compound  space group  case  functional  volume [Å³/atom]  measured
Sr2MgNSb  P4/mmm  -  LDA  23  -
BaCaS2  R-3m  +0.8% biaxial strain in the (0001) plane  HSE06  28  -
CuHg2AlS4  I-4  -  r2SCAN  22  -
ordered Ga1.5Al0.5AsN  #156  -  r2SCAN  17  -
Mg1 Ti1 Zn2  #225  -  r2SCAN  16  -
In1 Ru1 Sc2  #123  at p = 4.5 GPa  PET-OMAD-S (machine-learned potential)  18  In1 Ru1 Sc2 (P4/mmm) at ambient pressure: volume 19.23 Å³/atom (293 K, diffraction)
Al5 Co1 Ru4  #123  -  LDA  13  -
As1 Cl3 F1 Rb1  #1  -  r2SCAN  30  -
CsInTe2  I-4m2  -  PBEsol  39  CsInTe2 (C2/c): volume 42.56 Å³/atom (293 K, diffraction)
MgCd2PbSSe3  Pm  -  r2SCAN  29  -
Br1 I5 Li1 Na2 Y1  #1  -  r2SCAN  37  -
Ag1 La1 Mg4  #123  -  WC  23  -